Computed values

According to DD-RSH-CAM, BeZnS2 [R3m] (+1.6% biaxial strain in the (0001) plane, other dimensions held) has a computed smallest direct gap of 4.968 eV.
According to HSE06, monoclinic YCuSnSe2S [Cc] (+2.4% isotropic strain within the (100) plane) has a computed smallest direct gap of 2.172 eV.
According to OFR2, monoclinic Na2YBiO4 [P2/m] (at 2.5 GPa) has a computed smallest direct gap of 2.487 eV.
According to HSE06, tetragonal Li2Be2PSb [P4mm] (fixed Li2Be2PAs cell) has a computed smallest direct gap of 1.487 eV.
According to M11, tetragonal AgInTe2 [I-42d] has a computed smallest direct gap of 5.039 eV. In the lab, it shows a smallest direct gap of 1.12 eV (300 K, absorption).
According to sX-LDA, GaGeIO6 [P312] (on the lattice of GaPbIO6) has a computed smallest direct gap of 3.210 eV.
According to GW (G0W0@PBEsol), hexagonal Ga2S3 (-2% isotropic strain within the (0001) plane) has a computed smallest direct gap of 3.055 eV. When unstrained Ga2S3 (monoclinic, Cc) is measured, the band gap is 3.05 eV (single crystal, 300 K, thermoreflectance).
According to RS-DDH, Zn2CdHgS3Se [Pm] (+1.2% biaxial strain in the (001) plane) has a computed smallest direct gap of 1.610 eV.
According to DD-RSH-CAM, MgZnO2 [R3m] (at 5 GPa) has a computed smallest direct gap of 5.183 eV. In experiments on MgZnO2 (alloy, P63mc), the band gap is 4.5 eV (film).
At the HSE06 level, monoclinic Pb3Sn3SeS5 [Cm] shows a computed smallest direct gap of 1.297 eV.
At the HSE06 level, monoclinic Cu2SiS3 [Cc] (+3.6% uniaxial strain along [001]) shows a computed smallest direct gap of 2.206 eV, an energy relative to the unstrained cell of 7.270 meV/atom and a uniaxial stress, positive in tension of 3.656 GPa. Measurements on unstrained Cu2SiS3 (Cc) find a band gap of 2.56 eV (powder).
At the r²SCAN level, monoclinic Ca4Cd2SbAsBi2 [Cm] shows a computed smallest direct gap of 0.658 eV.
According to HSE12+SOC, orthorhombic Cu2CdSnS2Se2 [Fmm2] (fixed Cu2CdGeS2Se2 cell) has a computed smallest direct gap of 1.289 eV.
At the DD-PBE0 level, monoclinic La2HfZrO7 [Cm] (at 5 GPa) shows a computed smallest direct gap of 4.856 eV.
At the HSE06 level, YSF [Pnma] (on the lattice of LaSF) shows a computed smallest direct gap of 4.083 eV.
At the r²SCAN+D3(BJ) level, tetragonal B2NP [P-4m2] ((110)-plane biaxial strain: +3%, cell clamped out of plane) shows a computed smallest direct gap of 1.602 eV.